We ran MACE-MPA-0+D3(BJ) (machine-learned potential) on Cs2Ag2SiGeO6 [C2] and found that its lowest zone-center optical phonon frequency (negative if imaginary) is 38.07 1/cm.

When CdHgMg3SSe4 [Pm] is calculated with GGA-PBEsol, the calculated energy band gap is 0.64 eV.

When FeNiO2 [P4/mmm] is calculated with GGA-PBEsol, the heat of formation is -0.72 eV atom⁻¹.

We ran PW91 on a sheet of BiInSeTe2 and found that its electron affinity is 4.98 eV.

When BiGa2InO6 [R3] is calculated with GGA-PBE, the average volume per atom is 12.4 Å3/atom.

When Al3Ga3N5P [P3m1] is calculated with PET-MAD-S 1.6 (machine-learned potential), the heat of formation is -0.95 eV atom⁻¹.

We ran LDA on ordered ZnS0.5Se0.5 [Cm] (+5.4% shear strain between [001] and [010]) and found that its calculated energy band gap is 1.69 eV.

We ran PET-OMat-S (machine-learned potential) on CdFeO2 [P4/mmm] (on the lattice of MgCdO2) and found that its Hill-averaged shear modulus GH is 36.73 GPa, its VRH Young's modulus is 101.8 GPa, its elastic stiffness c11 is 201.5 GPa, its elastic stiffness c12 is 113.2 GPa, its elastic stiffness c13 is 131.2 GPa and its elastic stiffness c33 is 187.0 GPa.

When FeNbO6Pb2 [P4/mmm] (+2.4% biaxial strain in the (001) plane, other dimensions held) is calculated with GGA-PBE (remark: not the ground state; doubtful), the electronic density of states near the Fermi level (within about 0.2 eV) is 0.246 states/eV per atom and the ΔE vs. the undeformed cell is 15.60 meV/atom.

We ran LDA on F3In [P-3m1] (at 12 GPa) (remark: doubtful) and found that its lowest zone-center optical phonon frequency (negative if imaginary) is 162.4 1/cm.

When TaNbO5 [C2/m] (-1.2% uniaxial strain along [010]) is calculated with r²SCAN, the cell parameter a is 7.708 Å, the b lattice parameter is 7.628 Å, the c-axis lattice parameter is 6.891 Å, the crystallographic density Dx is 6.114 g cm⁻³, the average nearest-neighbor distance is 1.912 Å and the shortest Ta–neighbor distance in the first coordination shell is 1.922 Å.

When Cd2MgS4Zn [P3m1] (+1% uniaxial strain along [1-100]) is calculated with mBJ, the harmonic mean of the directional hole effective masses is 0.745 mₑ.

When MoNbO8V2 [Cmmm] (-2% biaxial strain in the (100) plane) is calculated with GGA-PBE, the total magnetic moment per atom is 0.31 Bohr magnetons per atom.

When ordered AlP0.5As0.5 [P3m1] (-1.6% uniaxial strain along [0001]) is calculated with GGA-PBEsol, the lowest zone-center optical phonon frequency (negative if imaginary) is 79.44 1/cm and the ε∞ (isotropic average) is 8.940.

When BaSrHf2O6 [P4/mmm] (+4.5% shear strain between [110] and [001]) is calculated with GGA-PBE (remark: doubtful: the result may have an error that comes from the set-up or the analysis), the average electron effective mass is 0.48 mₑ.

When Hf2NbSi4Ti [Pmmm] is calculated with GGA-PBE (remark: doubtful: it includes the strain energy of another functional's geometry), the heat of formation is -0.43 eV atom⁻¹.

In experiments on Si2W (hexagonal, P6222), the band gap is 0.4 eV (film, resistivity vs temperature). We ran HSE on hexagonal Si2W (-1.2% biaxial strain in the (0001) plane) and found that its calculated energy band gap is 0.55 eV.

As measured, unstrained O5Ta2 (Pmmm) has a volume of 12.73 Å³/atom (diffraction). When O5Ta2 [Cmmm] (-3% uniaxial strain along [100]) is calculated with GGA-PBE, the average volume per atom is 14.0 Å3/atom.

We ran GGA-PBE on GeO8SiSn2 [Imm2] (-3.6% biaxial strain in the (001) plane) and found that its cell parameter a is 6.289 Å, its b lattice parameter is 6.322 Å, its c-axis lattice parameter is 6.189 Å, its crystallographic density Dx is 6.292 g cm⁻³, its average nearest-neighbor distance is 1.860 Å and its shortest Si–neighbor distance in the first coordination shell is 1.771 Å.

When O8Si3Ti [P3m1] is calculated with r²SCAN (remark: doubtful: it includes the strain energy of another functional's geometry), the heat of formation is -3.06 eV atom⁻¹.

When SmYO2F2 [R3m] is calculated with r²SCAN, the total magnetic moment per atom is 0.83 Bohr magnetons per atom.

Experiment gives AlB2 (P6/mmm) a Young's modulus of 500 GPa (single crystal, platelets, tensile, in platelet plane). When AlB2 [P6/mmm] is calculated with PET-OMAD-S (machine-learned potential), the Hill-averaged shear modulus GH is 104.8 GPa, the VRH Young's modulus is 264.6 GPa, the elastic stiffness c11 is 564.4 GPa, the elastic stiffness c12 is 97.28 GPa, the elastic stiffness c13 is -0.44 GPa and the elastic stiffness c33 is 394.0 GPa.

Experiment gives NaO3Ta (orthorhombic perovskite, Pnma) a formation enthalpy of -1378 kJ/mol (powder, 298 K, oxide melt solution calorimetry with thermochemical cycle). We ran r²SCAN on cubic NaO3Ta [Pm-3m] and found that its heat of formation is -2.87 eV atom⁻¹.

We ran PBE+D3 on Cd2Te3Zn [Cm] (Cm order) and found that its harmonic mean of the directional hole effective masses is 0.177 mₑ.

When ordered LiCl0.8Br0.2 [Immm] is calculated with HSE06@PBE, the calculated energy band gap is 6.86 eV.

We ran GFN1-xTB (tight binding) on SiSn [Pmma] (-0.75% biaxial strain in the (001) plane) and found that its ΔE vs. the undeformed cell is 0.799 meV/atom and its mean in-plane stress σ∥ (positive = tensile) is -0.549 GPa.

When GeSSeSn [Pmn21] is calculated with HSE06@PBE, the calculated minimum vertical band gap is 1.594 eV.

We ran GGA-PBEsol on TiMoSi4 [Amm2] (+1.6% uniaxial strain along [100]) and found that its cell parameter a is 3.631 Å, its b lattice parameter is 3.435 Å, its c-axis lattice parameter is 13.29 Å, its crystallographic density Dx is 5.132 g cm⁻³, its average nearest-neighbor distance is 2.499 Å and its shortest Si–neighbor distance in the first coordination shell is 2.426 Å.

When NbW2 [Fmmm] is calculated with LDA, the calculated energy band gap is 0.00 eV.

We ran LDA on Cu2AsBr [R3m] and found that its electronic density of states near the Fermi level (within about 0.2 eV) is 0.342 states/eV per atom and its mean magnitude of the group velocity on the Fermi surface is 5.163 10⁵ m/s.

We ran GGA-PBEsol on Nb2O8TiV [Cm] and found that its average volume per atom is 12.5 Å3/atom.

When a freestanding sheet of GaSe is calculated with r²SCAN, the electron affinity is 3.58 eV.